Experiment gives CaSiO3 (wollastonite, triclinic, P-1) a density of 2.905 g/cm³. With hybrid DFT (HSE06), we obtain for CaSiO3 (I41/a, no. 88) a calculated lowest direct bandgap of 6.41 eV, a D_calc of 3.50 g/cm3 and a signed distance to the hull of all other phases (positive above) of 111 meV atom⁻¹.

Calculations on Ca2ZrF8 (P-421c, no. 114) with hybrid DFT (HSE06) yield a calculated lowest direct bandgap of 9.00 eV and a bandgap calculated with spin–orbit coupling (SOC) of 8.96 eV.

Calculations on SrLaZnRuO6 (Pc, no. 7) with hybrid DFT (HSE06) yield a calculated lowest direct bandgap of 2.79 eV.

Calculations on FeZrSbO6 (P312, no. 149) with hybrid DFT (HSE06) yield a calculated lowest direct bandgap of 3.69 eV.

With hybrid DFT (HSE06), we obtain for MgZn2Te3 (Cc) a calculated lowest direct bandgap of 2.52 eV and a bandgap calculated with spin–orbit coupling (SOC) of 2.22 eV.

With hybrid DFT (HSE06), we obtain for MgHg4Te5 (I-4, no. 82) a calculated lowest direct bandgap of 0.57 eV.

Calculations on Ta9O21(PO4) (I-4) with hybrid DFT (HSE06) yield a calculated lowest direct bandgap of 4.45 eV and a bandgap calculated with spin–orbit coupling (SOC) of 4.33 eV.

With hybrid DFT (HSE06), we obtain for AuInSe2 (R-3m, no. 166) a calculated lowest direct bandgap of 1.04 eV.

Calculations on BiInTa2O8 (P-1, no. 2) with hybrid DFT (HSE06) yield a calculated lowest direct bandgap of 4.48 eV and a bandgap calculated with spin–orbit coupling (SOC) of 4.28 eV.

With r²SCANh, we obtain for Ag2MgSiS4 (I-42m, no. 121) a calculated lowest direct bandgap of 2.74 eV, a bandgap calculated with spin–orbit coupling (SOC) of 2.63 eV, a D_calc of 3.80 g/cm3 and a signed distance to the hull of all other phases (positive above) of 27 meV atom⁻¹.

Calculations on AgCdGaTe3 (C2221, no. 20) with hybrid DFT (HSE06) yield a calculated lowest direct bandgap of 1.22 eV, a D_calc of 5.76 g/cm3 and a signed distance to the hull of all other phases (positive above) of 8 meV atom⁻¹.

With hybrid DFT (HSE06), we obtain for BaLaMgRuO6 (R3) a calculated lowest direct bandgap of 2.54 eV.

Calculations on MnSn2O6 (P42/mnm, no. 136) with hybrid DFT (HSE06) yield a calculated lowest direct bandgap of 3.04 eV, a D_calc of 6.50 g/cm3 and a signed distance to the hull of all other phases (positive above) of 42 meV atom⁻¹.

With DFT (r2SCAN), we obtain for half-Heusler YNiSb a calculated lowest direct bandgap of 1.29 eV.

Calculations on BaMg2O3 (Immm, no. 71) with hybrid DFT (HSE06) yield a calculated lowest direct bandgap of 4.93 eV, a bandgap calculated with spin–orbit coupling (SOC) of 4.70 eV, a D_calc of 4.92 g/cm3 and a signed distance to the hull of all other phases (positive above) of 47 meV atom⁻¹.

Calculations on Ba2Cu2S3 (C2/m) with hybrid DFT (HSE06) yield a calculated lowest direct bandgap of 2.17 eV, a bandgap calculated with spin–orbit coupling (SOC) of 2.09 eV, a D_calc of 5.17 g/cm3 and a signed distance to the hull of all other phases (positive above) of 82 meV atom⁻¹.

Calculations on Sr3AsP2 (P-62m, no. 189) with hybrid DFT (HSE06) yield a calculated lowest direct bandgap of 1.77 eV, a bandgap calculated with spin–orbit coupling (SOC) of 1.01 eV, a D_calc of 3.78 g/cm3 and a signed distance to the hull of all other phases (positive above) of 10 meV atom⁻¹.

With hybrid DFT (HSE06), we obtain for CdUO4 (R-3m, no. 166) a calculated lowest direct bandgap of 3.93 eV, a D_calc of 9.20 g/cm3 and a signed distance to the hull of all other phases (positive above) of 60 meV atom⁻¹.

Calculations on In2AlSb3 (I-4m2, no. 119) with hybrid DFT (HSE06) yield a calculated lowest direct bandgap of 0.94 eV.

With hybrid DFT (HSE06), we obtain for MgGa2SiN4 (I-42m) a calculated lowest direct bandgap of 4.38 eV, a bandgap calculated with spin–orbit coupling (SOC) of 4.20 eV, a D_calc of 4.71 g/cm3 and a signed distance to the hull of all other phases (positive above) of 30 meV atom⁻¹.

Calculations on InSb3Te6 (P21/m) with hybrid DFT (HSE06) yield a calculated lowest direct bandgap of 0.53 eV.

Measurements on ZnAl2O4 (gahnite, Fd-3m) find a density of 4.55 g/cm³ (specific gravity of mineral). With r²SCAN0, we obtain for ZnAl2O4 (R-3, no. 148) a calculated lowest direct bandgap of 6.59 eV, a D_calc of 3.65 g/cm3 and a signed distance to the hull of all other phases (positive above) of 74 meV atom⁻¹.

With hybrid DFT (HSE06), we obtain for LiTl5O8 (F-43m, no. 216) a calculated lowest direct bandgap of 0.42 eV, a bandgap calculated with spin–orbit coupling (SOC) of 0.39 eV, a D_calc of 9.34 g/cm3 and a signed distance to the hull of all other phases (positive above) of 54 meV atom⁻¹.

In experiments on RhP2 (P21/c), the density is 6.12 g/cm³ (arsenopyrite, 298 K). With hybrid DFT (HSE06), we obtain for CoSb2-type RhP2 a calculated lowest direct bandgap of 1.18 eV, a D_calc of 6.17 g/cm3 and a signed distance to the hull of all other phases (positive above) of -33 meV atom⁻¹.

With hybrid DFT (HSE06), we obtain for SnSiO4 (P3121, no. 152) a calculated lowest direct bandgap of 4.95 eV.

Measurements on BeSe (F-43m) find a smallest direct gap of 5.5 eV (zincblende, direct gap at zone centre). With hybrid DFT (HSE06), we obtain for B3 BeSe a calculated lowest direct bandgap of 5.38 eV.

With hybrid DFT (HSE06), we obtain for Sr3W2O9 (C2/c, no. 15) a calculated lowest direct bandgap of 4.45 eV, a bandgap calculated with spin–orbit coupling (SOC) of 4.39 eV, a D_calc of 7.08 g/cm3 and a signed distance to the hull of all other phases (positive above) of 29 meV atom⁻¹.

With DFT (r2SCAN), we obtain for Be2PN3 (Cmc21, no. 36) a calculated lowest direct bandgap of 5.72 eV.

Calculations on VWO5 (P4/n, no. 85) with r²SCAN+U+rVV10 yield a calculated lowest direct bandgap of 2.13 eV.

Calculations on ν-DyBO3 (P-1, no. 2) with DFT (r2SCAN) (remark: 4f levels left out) yield a calculated lowest direct bandgap of 6.16 eV.

When SrTe (Fm-3m) is measured, the smallest direct gap is 3.6 eV (optical spectroscopy). Calculations on rock-salt SrTe with hybrid DFT (HSE06) yield a calculated lowest direct bandgap of 3.26 eV.

Calculations on Nb2SiTe4 (P-1, no. 2) with hybrid DFT (HSE06) yield a calculated lowest direct bandgap of 0.63 eV.